First-principles data

hcp technetium (10-10), 11.8-Å-thick slab / PBEsol / surface energy 2.90 J/m²
tungsten(IV) sulfide, neutral vacancy on the S sublattice in a sheet, cell size N_atoms = 36 / HSE06@PBE / electron affinity 4.02 eV
manganous oxide in R-3m, neutral vacancy on the Mn sublattice, in the manganese-rich limit, using a cell of 28 atoms / PBEsol / formation energy -0.19 eV
gallium mononitride in Cmc2_1, Zn at the Ga position, biaxial ε_∥ = -1.2% on (11-20), doping level 1/16 / r²SCAN (remark: doubtful) / net spin moment of the cell 0.301 μB / largest spin moment on one atom 0.021 μB
Hg2CdTe3 in Imm2 / SevenNet-0 (machine-learned potential) / formation energy -0.28 eV per atom
Mg6SeTe5 (10-10) in P-3m1, 10.7-Å-thick slab / PBE0@PBE / ionization potential 5.67 eV
TiWN2 (10-10) in P-3m1, 9.9-Å-thick slab / PBE / surface energy 1.15 J/m²
Rh2BaAsP (100) in I4mm, 7.9-Å-thick slab / PBEsol / surface energy 1.01 J/m²
rock-salt YN in Fm-3m, (001) surface, 17.2 Å film / PBE / computed smallest direct gap 0.189 eV [expt.: bulk YN (Fm-3m): smallest direct gap = 1.45 eV (powder, optical absorption edge)]
Zr2GeSi3N8 in Pm / PET-MAD-S 1.6 (machine-learned potential) / formation energy -1.13 eV per atom
VTiSi2 (100) in Immm, 5.1-Å-thick slab / PBEsol / work function 4.16 eV
Al4ZnNi in I422 / PBEsol / lattice constant a 6.048 Å / lattice constant c 4.780 Å
CaBeTiPb2 in P4/nmm, (100) surface, 9.0 Å film / PBE / net magnetic moment 0.00 μB per atom
Au2NaCs (110) in P4/mmm, 11.1-Å-thick slab / revPBE / density of states within about 0.2 eV of the Fermi level 0.080 states/eV per atom
AlFeMo (100) in I4mm, 7.1-Å-thick slab / RPBE (remark: doubtful) / density of states within about 0.2 eV of the Fermi level 0.948 states/eV per atom
CoFeSi4 (11-20) in R-3m, 5.7-Å-thick slab / PBEsol (remark: doubtful) / mean distance to the nearest neighbour 2.278 Å / distance between the film's outermost nuclei 3.917 Å / shortest distance between two atoms 2.250 Å
Sn2Ge6Se7S in Cm / LDA / hole mass (harmonic mean over directions) 0.336 m_e
Ni2FeMn (100) in I-4m2, 5.2-Å-thick slab / PBEsol (remark: not the ground state) / density of states within about 0.2 eV of the Fermi level 1.192 states/eV per atom / spin polarisation near the Fermi level -24.44 % / largest spin moment on one atom 3.423 μB
HfZrO4 in P21 / PBE / lattice constant a 5.163 Å / lattice constant b 5.217 Å / lattice constant c 5.353 Å / density 7.796 g/cm³ / mean distance to the nearest neighbour 2.086 Å / β of the conventional cell 99.60 °
Re2N in P6_3/mmc / PBE / density of states within about 0.2 eV of the Fermi level 0.361 states/eV per atom
AlTaO4 in P2/c, (001) surface, 9.8 Å film / SCAN / computed band gap 3.41 eV
lead monosulfide, slab model of the (001) surface, ≈15 Å thick, Pb → Sn substitution at the outermost Pb sites / PBE / ionization potential 4.41 eV
GaZnAu, slab model of the (10-10) surface, slab thickness of about 12 Å, indexed in the ordered cell, Au atoms nearest the surface replaced with Ag / PBEsol / work function 4.56 eV
GaMn3 in P6_3/mmc / SevenNet-0 (machine-learned potential) / volume 12.0 Å³ per atom